First-principles data

- triclinic Ca2As3PN8 in P1: PBEsol incompressibility 72 GPa
- PbGe2Br6 in C2/m: PBEsol (remark: doubtful: it relaxed to a cell whose proportions differ from the given one's by over 8%) mean high-frequency relative permittivity 3.647, n_∞ (orientational average) 1.910
- hexagonal Au2Ag3In in P-6m2: vdW-DF-cx (remark: doubtful: it includes the strain energy of another functional's geometry) ΔE_f 0.01 eV per atom
- monoclinic Fe6IrRh2Au3 in C2/m: PBEsol ΔH_mix relative to Fe2RhAu (P4/mmm) and Fe2IrAu (P4/mmm) -0.892 meV/atom, Hill-averaged Poisson ratio 0.306, longitudinal sound velocity v_l (polycrystalline) 4.861 km/s, S-wave velocity of the polycrystalline material 2.571 km/s, Debye temperature derived from elastic moduli 359.1 K
- trigonal MgZnS2 in P3m1, uniaxial [1-100] strain of +2%: r2SCAN calculated minimum vertical band gap 2.947 eV
- monoclinic TeO2 in C2/c: rev-vdW-DF2 calculated minimum vertical band gap 2.934 eV; vs measured: TeO2 (alpha-TeO2 (paratellurite), P41212): smallest direct gap 3.79 eV (powder, diffuse reflectance spectroscopy)
- orthorhombic Mg2ZrO4 in Pbam: SevenNet-l3i5 (machine-learned potential) (remark: without LO-TO splitting) highest optical phonon frequency at Γ 667 cm-1
- Rb2ZnGeTe4 in I-42m: PBEsol (remark: doubtful) mean high-frequency relative permittivity 8.195, n_∞ (orientational average) 2.863
- tetragonal Ni5PTe2 in I4/mmm: rVV10 ΔE_f -0.18 eV per atom
- monoclinic K2CaPbO4 in P2/m: HISS+SOC softest optical mode frequency at q = 0 (negative if unstable) 83.20 cm-1
- NaBeN in P63/mmc: r2SCAN ΔE_f -0.71 eV per atom
- rhombohedral CaHgCl2 in R-3m, [0001]–[11-20] shear strain: +3.38%: PET-OMat-S (machine-learned potential) (remark: doubtful: it relaxed to a cell whose proportions differ from the given one's by over 8%) strain energy 0.026 meV/atom, shear stress σ_s 0.010 GPa
- monoclinic InAl3AsPSb2 in Cm: PET-MAD-S 1.6 (machine-learned potential) longitudinal sound velocity v_l (polycrystalline) 4.821 km/s, S-wave velocity of the polycrystalline material 2.660 km/s, Debye temperature derived from elastic moduli 295.3 K
- trigonal In2Al2AsSb3 in P3m1: PBEsol average volume per atom 30.2 Å^3/atom
- tetragonal CoSi2 in I4/mcm, at 4.5 GPa: r2SCAN softest optical mode frequency at q = 0 (negative if unstable) 183.4 cm-1
- orthorhombic MgZr3N in Pmmm, uniaxial [100] strain of -3.6%: HISS electronic DOS in a window of about ±0.2 eV centered on the Fermi energy 0.371 states/eV per atom, strain energy 19.00 meV/atom, uniaxial normal stress (compression negative) -8.873 GPa
- CsKSn2O3 in C2: MACE-MPA-0+D3(BJ) (machine-learned potential) Voigt–Reuss–Hill shear modulus 10.88 GPa, polycrystalline Young's modulus (Hill) 27.58 GPa, Hill-averaged Poisson ratio 0.268, longitudinal sound velocity v_l (polycrystalline) 2.785 km/s, S-wave velocity of the polycrystalline material 1.569 km/s, Debye temperature derived from elastic moduli 178.8 K
- CaMg2S3 in Immm: vdW-DF (remark: doubtful) m_e* 0.26 m₀
- B33 HfNi in Cmcm: PBEsol electronic DOS in a window of about ±0.2 eV centered on the Fermi energy 0.633 states/eV per atom, mean Fermi speed 3.294 10⁵ m/s, Voigt–Reuss–Hill shear modulus 34.68 GPa, polycrystalline Young's modulus (Hill) 97.24 GPa, Hill-averaged Poisson ratio 0.402, longitudinal sound velocity v_l (polycrystalline) 4.095 km/s
- orthorhombic ZnSbSe in Pmn21: r2SCAN ρ 6.257 g/cc, avg. NN distance r_NN 2.556 angstrom, a 3.674 angstrom, b-axis lattice constant 5.561 angstrom, unit cell dimension c 6.913 angstrom, average nearest-neighbor distance at the 6-coordinate Zn site 2.740 angstrom
- trigonal Zn4SSe3 in P3m1, at 1.5 GPa: HSE06 average volume per atom 21.9 Å^3/atom
- hexagonal TiMoInC in P63mc: WC electronic DOS in a window of about ±0.2 eV centered on the Fermi energy 0.406 states/eV per atom
- monoclinic Sc4CSeS2 in P2/m: PET-MAD-S 1.6 (machine-learned potential) incompressibility 97 GPa
- cubic Co2GaGe in Fm-3m, +1.5% (001) biaxial strain: HSE06 (remark: without LO-TO splitting) highest optical phonon frequency at Γ 214 cm-1